Calculated properties

1. β-sodium metavanadate: r2SCAN+U volume 14.4 Å³/atom [measured: volume = 13.85 Å³/atom (diffraction)]
2. YAu3 (I4/mmm): r²SCAN volume 19.9 Å³/atom
3. NaCaSb (P4/nmm): r2SCAN+rVV10 volume 34.4 Å³/atom
4. BaCu2O4 (Pnma): r²SCAN volume 15.7 Å³/atom
5. ScAlN2 (R-3m): HSE volume 9.8 Å³/atom
6. Ni3CuAl3Si (R3): r²SCAN volume 12.0 Å³/atom
7. La3AgO6 (P2/m): r²SCAN volume 15.5 Å³/atom
8. NaZr2CS2 (P-3m1): r²SCAN volume 17.1 Å³/atom
9. Sc3Nb2C4 (R-3m): r²SCAN volume 13.3 Å³/atom
10. InGa3Te4 (P3m1): r2SCAN+rVV10 volume 31.9 Å³/atom
11. Mg3Se2S (P6_3/mmc): r²SCAN volume 19.6 Å³/atom
12. Cs6RbSiAs7S15 (P1): r²SCAN volume 33.2 Å³/atom